With PET-OMat-S+D3(BJ) (machine-learned potential), we obtain for Bi4Sb2Te9 (C2/m, #12) a bulk modulus of 36 GPa.
Calculations on TiIn (P4/mmm) with PBE (remark: doubtful: it includes the strain energy of another functional's geometry) yield an energy of formation of -0.15 eV/atom.
In the lab, bulk HfO2 (monoclinic, P21/c) shows a band gap of 5.7 eV. With LDA, we obtain for a (001)-oriented surface of monoclinic HfO2 (5.2 Å film) a calculated band gap of 4.09 eV.
With PBE, we obtain for a (0001)-oriented surface of copper hafnium phosphide (Cu2HfP2) (P-3m1, #164) (12.1 Å film) a work function of 4.44 eV.
Calculations on Al2PAs (Pm, #6) with HSE06 yield a calculated widest gap near the Fermi level of 2.021 eV and a calculated gap between filled and empty levels of 2.021 eV.
With PET-MAD-S 1.6 (machine-learned potential), we obtain for TaNbAsP (Imm2, #44) a bulk modulus of 163 GPa.
Calculations on HfTiSiGe (P1, #1) with PBEsol yield a lattice constant a of 3.687 Å, a lattice constant b of 5.168 Å and a lattice constant c of 7.280 Å.
With AM05, we obtain for a neutral B-site vacancy (next to 3 N and 1 P) in B2NP (R3m, #160) (28-atom cell, from the pure elements) (remark: doubtful: it includes the strain energy of another functional's geometry) a defect formation energy of 0.61 eV.
With MACE-MPA-0+D3(BJ) (machine-learned potential), we obtain for a Ge substitutional on P in LiZnPS4 (I-4, #82) (1 in 5) a substitution energy of 0.30 eV.
With PET-OMat-S (machine-learned potential), we obtain for YbTlSSe (R3m) (remark: doubtful: it relaxed to a cell whose proportions differ from the given one's by over 8%) a volume of 27.2 Å³/atom.
With HSE06@PBE, we obtain for gallium aluminum phosphide (Ga5AlP6) (Cm, #8) a calculated smallest direct gap of 2.590 eV.
Calculations on a neutral Ir vacancy in LaIrSi3 (I4mm) (45-atom cell) with r²SCAN yield a mean outward shift of the defect site's first shell of neighbours of -0.005 Å and a largest shift of a host atom of 0.172 Å.
Calculations on In substituting for Cd in CdAs2 (I4122) (1 in 8) with r²SCAN yield a lattice constant a of 8.049 Å, a lattice constant c of 4.772 Å, a mean distance from the doped site to its 4 nearest neighbours of 2.780 Å and a change in volume per atom of 1.231 %.
With rVV10, we obtain for B2 YIn (Pm-3m, #221) a Poisson's ratio (Hill average) of 0.333.
Calculations on a (11-20)-oriented surface of wurtzite CdS (P6_3mc, #186) (8.3 Å film) with PBEsol yield a surface energy of 0.39 J/m2.
In the lab, LiTaO3 (R3c) shows a volume of 10.56 Å³/atom (diffraction). With PBE, we obtain for LiNbO3-type LiTaO3 a volume of 10.8 Å³/atom.
Experiment gives CrSi (P213) a work function of 3.47 eV (298 K). Calculations on a (001)-oriented surface of chromium silicide (CrSi) (P2_13, #198) (9.1 Å film) with WC (remark: doubtful) yield a work function of 4.33 eV.
In experiments on MgTe (P63mc), the band gap is 3.49 eV (β, wurtzite, direct). With HSE03, we obtain for wurtzite MgTe (P6_3mc, #186) a calculated widest gap near the Fermi level of 3.096 eV and a calculated gap between filled and empty levels of 3.096 eV.
With PBE, we obtain for SnGeSeTe (R3m) a calculated smallest direct gap of 0.432 eV.
Calculations on CaAsP2 (C2/m, #12) with r²SCAN yield an energy of formation of -0.68 eV/atom.
In experiments on bulk MgO (phase not stated), the band gap is 7.8 eV (bulk value, approximate). Calculations on the (110) surface of MgO (F-43m) (16.3 Å film) with HSE06+D3(BJ) yield a calculated band gap of 4.49 eV.
With PBEsol, we obtain for GeSi3 (P3m1, #156) a bulk modulus of 88 GPa.
With SevenNet-0 (machine-learned potential), we obtain for a (11-20)-oriented surface of GaAlAsSb (P3m1, #156) (6.3 Å film) a surface energy of 0.38 J/m2.
Calculations on an In substitutional on Al in gallium aluminum oxide (Ga3AlO6) (R3, #146) (1 in 4) with PBEsol (remark: doubtful: it includes the strain energy of another functional's geometry) yield a substitution energy of 4.41 eV.